- rhombohedral ordered Cd0.5Zn0.5Sn0.75Ge0.25O3 in R3: PBEsol mean atomic volume 11.8 A^3/atom
- K3NaH4 in Pm-3m: PET-OMAD-S (machine-learned potential) mean atomic volume 20.2 A^3/atom
- trigonal titanium(IV) oxide (TiO2) in P3121: r2SCAN mean atomic volume 19.7 A^3/atom; vs measured: TiO2 (P42/mnm): volume 10.39 Å³/atom (diffraction)
- trigonal MoSeTe in P-3m1: rev-vdW-DF2 mean atomic volume 22.9 A^3/atom
- hexagonal SrGaGe in P-6m2: r2SCAN mean atomic volume 24.8 A^3/atom
- monoclinic RuNiGe2 in P21: PBE mean atomic volume 13.8 A^3/atom
- AuCd in R-3m: PET-MAD-S 1.6 (machine-learned potential) (remark: doubtful: it relaxed to a cell whose proportions differ from the given one's by over 8%) mean atomic volume 19.4 A^3/atom; vs measured: AuCd (Pm-3m): volume 18.30 Å³/atom (diffraction)
- tetragonal Nb3MoCN2 in I4mm: r2SCAN mean atomic volume 11.9 A^3/atom
- orthorhombic TiVSi2 in Cmmm: PET-OMat-S (machine-learned potential) mean atomic volume 13.8 A^3/atom
- monoclinic GeCSi10 in Cm: PET-OMAD-S (machine-learned potential) mean atomic volume 18.4 A^3/atom
- monoclinic TiWGe2Si2 in C2: PBEsol mean atomic volume 14.4 A^3/atom
- monoclinic CdBiO2Cl in P21/m: PBE+D3(BJ) mean atomic volume 19.1 A^3/atom; vs measured: volume 18.65 Å³/atom (293 K, diffraction)
- zinc-blende magnesium monoxide: PET-OMAD-S (machine-learned potential) mean atomic volume 12.0 A^3/atom; vs measured: MgO (Fm-3m): volume 9.35 Å³/atom (300 K, diffraction)
- orthorhombic ordered Zr0.25Ti0.75O2 in Immm: PBEsol mean atomic volume 10.9 A^3/atom
- monoclinic Mo2RuIrO8 in P2/m: r2SCAN mean atomic volume 10.9 A^3/atom
- Mg2CdZnO4 in P4/mmm: MACE-MPA-0 (machine-learned potential) mean atomic volume 11.0 A^3/atom